According to DFT-PBE, a sheet of ScSb3Se2Te4 has a calculated direct band gap of 0.976 eV.

According to DFT-PBEsol, cesium silver indium chloride (Fm-3m) (on the lattice of Cs2AgInBr6) has a calculated direct band gap of 1.088 eV.

At the WC level, In3GaP4 (P-43m) shows a calculated direct band gap of 0.764 eV. Measurements on In0.75Ga0.25P (P63mc) find a band gap of 1.6 eV (nanostructure, 10 K, photoluminescence assigned to band-to-band emission).

At the HSE06@PBE level, TlGeI3 (R3m) shows a calculated direct band gap of 1.304 eV.

At the GW (G₀W₀@PBE) level, ScInSe2Te (R3m) shows a calculated direct band gap of 1.357 eV.

At the optB88-vdW level, LiScS2 (R3m) shows a calculated direct band gap of 2.575 eV.

According to GW (G₀W₀@PBE), zinc-blende ZnS (F-43m) has a calculated direct band gap of 3.389 eV. In experiments on it, the band gap is 3.66 eV (zincblende, 300 K).

According to HSE06@PBE, CdZn3F8 (C2/m) has a calculated direct band gap of 5.619 eV.

At the DFT-PBE level, Sn3GeO8 (Immm) (+0.75% shear strain between [010] and [100]) shows a calculated direct band gap of 0.741 eV.

At the hybrid DFT (HSE06) level, rock salt rubidium hydride (-1% biaxial strain in the (001) plane) shows a calculated direct band gap of 3.910 eV. As measured, unstrained RbH (Fm-3m) has an optical gap of 4.91 eV (at an unstated temperature, by optical transmission).

According to PBE0@PBE, Na2PtH4 (I4/mmm) has a calculated direct band gap of 3.986 eV.

At the WC level, PZT 50/50 (P4/mmm) shows a calculated direct band gap of 2.192 eV.

At the LDA (VWN) level, zinc(II) oxide (F-43m) shows a calculated direct band gap of 0.645 eV. In the lab, it shows a band gap of 3.27 eV (zinc blende).

According to PBEsol+U, HfZrTi2O8 (P2) has a calculated direct band gap of 3.097 eV.

At the DFT-PBEsol level, SnSSe (R3m) (-1.6% uniaxial strain along [1-100]) shows a calculated direct band gap of 0.387 eV.

According to GW (G₀W₀@LDA), hexagonal gallium(III) nitride has a calculated direct band gap of 3.238 eV. Measurements on it find a band gap of 3.4 eV (wurtzite, at Γ).